{"compound": "Ta3C2", "space_group": "P6_3/mmc, no. 194", "method": "PET-OMat-S (machine-learned potential)", "V/N [Å3/atom]": 13}
{"compound": "ordered Ta0.5Nb0.5N", "space_group": "C2/m, no. 12", "system": "P = 1.5 GPa", "method": "MACE-MPA-0 (machine-learned potential)", "V/N [Å3/atom]": 11}
{"compound": "NbMoS2Se2", "space_group": "P3m1, no. 156", "system": "biaxially strained by -2.4% in the (0001) plane", "method": "GFN1-xTB (tight binding)", "V/N [Å3/atom]": 17}
{"compound": "TiCu", "space_group": "R-3m", "method": "MACE-MPA-0 (machine-learned potential)", "V/N [Å3/atom]": 14, "experimental value": "TiCu (P4/mmm): volume = 14.08 Å³/atom (diffraction)"}
{"compound": "B1 calcium telluride", "system": "uniaxially strained by -1% along [001]", "method": "PET-MAD-S 1.6 (machine-learned potential)", "V/N [Å3/atom]": 32, "experimental value": "unstrained CaTe (Fm-3m): volume = 31.93 Å³/atom (diffraction)"}
{"compound": "ordered Zr0.5Ti0.5O2", "space_group": "I-4m2, no. 119", "system": "biaxially strained by +2% in the (001) plane", "method": "PBEsol+D3(BJ)-ATM", "V/N [Å3/atom]": 13}
{"compound": "W4Cr3", "space_group": "C2/m", "method": "MACE-MPA-0 (machine-learned potential)", "V/N [Å3/atom]": 14}
{"compound": "CdHgSeTe", "space_group": "R3m", "method": "LDA", "V/N [Å3/atom]": 30}
{"compound": "Fe3Cu5", "space_group": "Pmm2, no. 25", "method": "GGA-PBE", "V/N [Å3/atom]": 12}
{"compound": "orthorhombic perovskite barium titanate", "system": "biaxially strained by +3% in the (001) plane", "method": "rigid-ion Morse (force field)", "remark": "doubtful", "V/N [Å3/atom]": 13, "experimental value": "unstrained BaTiO3 (Amm2): volume = 12.87 Å³/atom (diffraction)"}
{"compound": "PtSi", "space_group": "P213", "method": "GGA-PBEsol", "V/N [Å3/atom]": 15, "experimental value": "PtSi (Pnma): volume = 14.79 Å³/atom (diffraction)"}
{"compound": "Sn2CSi", "space_group": "P3m1, no. 156", "system": "uniaxially strained by +2.4% along [0001]", "method": "GGA-PBEsol", "V/N [Å3/atom]": 22}
{"compound": "GaAlAs2", "space_group": "P3m1", "method": "GFN1-xTB (tight binding)", "V/N [Å3/atom]": 23}
{"compound": "zinc-blende ZnSe", "space_group": "F-43m, no. 216", "method": "PBE+D3(BJ)", "V/N [Å3/atom]": 23, "experimental value": "volume = 22.76 Å³/atom (diffraction)"}
{"compound": "Sc2GeSiO7", "space_group": "Cm, no. 8", "system": "biaxially strained by +0.8% in the (010) plane", "method": "GGA-PBE", "V/N [Å3/atom]": 12}
{"compound": "TlGaPAs", "space_group": "Pmm2, no. 25", "method": "PET-OMat-S (machine-learned potential)", "V/N [Å3/atom]": 26}